Simulation summary

As measured, Mg0.2Zn0.8O (alloy, wurtzite, P63mc) has an optical gap of 3.75 eV (film, 300 K, nominal composition, Mg fraction 0.1725 by EDX, Tauc plot of absorption). HSE06@PBE gives ordered Mg0.2Zn0.8O [Cm] (+2% equibiaxial strain in (100)) a calculated band gap of 2.66 eV. DFT (PBE) predicts that the lanthanum yttrium gallium oxide LaYGa2O6 [R32] has a formation energy per atom of -2.65 eV atom⁻¹. PET-OMat-S (machine-learned potential) predicts that GaAlAsSb [R3m] has a Hill-averaged shear modulus GH of 32.48 GPa, a VRH-averaged elastic modulus E of 81.40 GPa, an elastic constant C11 of 105.6 GPa, an elastic constant C12 of 33.53 GPa, an elastic constant C13 of 26.66 GPa and an elastic constant C33 of 110.0 GPa. DFT (PBE) gives In4GaAs2Bi3 [I-4m2] (lattice parameters set to In4GaAs2Sb3 values) (remark: doubtful: differences from other cells or methods may come from unequal k-meshes, smearings or other settings; without LO-TO splitting) a maximum zone-center phonon frequency (no LO-TO splitting) of 206 1/cm. HSE06@PBE gives Ge4SSeTe2 [Pm] a calculated band gap of 0.93 eV. TPSS predicts that wurtzite MgO [P63mc] has an electron band mass of 0.34 m₀. vdW-DF-cx predicts that BaSrFeBiO6 [F-43m] (uniaxial strain ε = +1% along [110]) (remark: not the ground state) has a net magnetization of 0.30 μB per atom. DFT (PBE) gives CuGaS2 (copper gallium sulfide) [P3m1] a formation energy per atom of -0.49 eV atom⁻¹. PW91 gives Cd2AsCl [P3m1] (-2.4% biaxial strain in the (0001) plane) (remark: doubtful) an energy difference ΔE with respect to the unstrained lattice of 9.537 meV/atom. PET-OMat-S (machine-learned potential) predicts that the Co-Nb-Al compound CoNbAl6 [C2/m] has an atomic volume of 15.0 A^3/atom. r2SCAN+rVV10 predicts that the hafnium tin oxide Hf3SnO8 [Pm-3m] has an atomic volume of 10.7 A^3/atom. HSEsol gives ordered GaAs0.25P0.75 [Amm2] a calculated minimum vertical band gap of 1.879 eV. Measurements on unstrained ZnGeAs2 (I-42d) find a highest zone-centre phonon of 276 cm⁻¹ (room-temperature micro-Raman). CHGNet 0.3.0 (machine-learned potential) gives chalcopyrite zinc germanium arsenide (ε = -3% along [001], all other strain components zero) (remark: without LO-TO splitting) a maximum zone-center phonon frequency (no LO-TO splitting) of 169 1/cm. MACE-MPA-0 (machine-learned potential) predicts that MnAs (manganese arsenide) [P63/mmc] (input structure in space group P63/mmc) has an energy difference ΔE with respect to the Pnma phase of 25.24 meV/atom. PBE+D3(BJ) predicts that the La-Zn compound LaZn2 [P6/mmm] (+2.25% shear deformation between [1-100] and [0001]) has a mean density of states in a window of roughly ±0.2 eV centred on EF of 0.827 states/eV per atom and a mean Fermi velocity ⟨vF⟩ of 4.004 10⁵ m/s. r2SCAN meta-GGA gives the Ti-Ru-Al compound TiRu2Al [Fm-3m] (lattice parameters set to TiNi2Al values) a mean density of states in a window of roughly ±0.2 eV centred on EF of 0.782 states/eV per atom, a mean Fermi velocity ⟨vF⟩ of 3.786 10⁵ m/s, a Hill-averaged shear modulus GH of 136.4 GPa, a VRH-averaged elastic modulus E of 362.5 GPa, an elastic constant C11 of 533.0 GPa and an elastic constant C12 of 263.9 GPa. In the lab, SiC (phase not stated) shows a formation enthalpy of -65.3 kJ/mol, or -0.338 eV/atom (298 K). PET-OMat-S (machine-learned potential) predicts that 18H-silicon carbide has a formation energy per atom of -0.26 eV atom⁻¹. r2SCAN meta-GGA gives Cd5Hg2SeTe6 [Imm2] (+1% equibiaxial strain in (001)) a distance from Te to its farthest first-shell neighbor of 2.856 Å and a perpendicular strain ε⊥ along the (001) normal of -1.400 %. WC predicts that the Mn-Fe-Pt-Ni compound MnFePt3Ni3 [P-4m2] has a net magnetization of 1.19 μB per atom. GW (G0W0@PBE) predicts that the yttrium aluminum nitride YAlN2 [P-6m2] has a calculated minimum vertical band gap of 1.387 eV. AM05 gives hexagonal-diamond germanium an elastic constant C44 of 43.00 GPa. DFT (PBE) predicts that the calcium tungsten nitride Ca2WN2 [C2/m] (-1.5% equibiaxial strain in (100)) has a mean density of states in a window of roughly ±0.2 eV centred on EF of 0.400 states/eV per atom, an energy difference ΔE with respect to the unstrained lattice of 4.405 meV/atom and a mean in-plane stress σ∥ (positive = tensile) of -2.778 GPa. Experimentally, BeTe (F-43m) has a highest zone-centre phonon of 461 cm⁻¹ (film, Raman scattering). DFT (PBEsol) gives wurtzite BeTe [P63mc] (+0.75% uniaxial strain along [11-20]) (remark: without LO-TO splitting) a maximum zone-center phonon frequency (no LO-TO splitting) of 508 1/cm. HSE06@PBE predicts that ordered Ga0.5Al0.5N [P3m1] (+1% equibiaxial strain in (0001)) has a calculated minimum vertical band gap of 4.028 eV.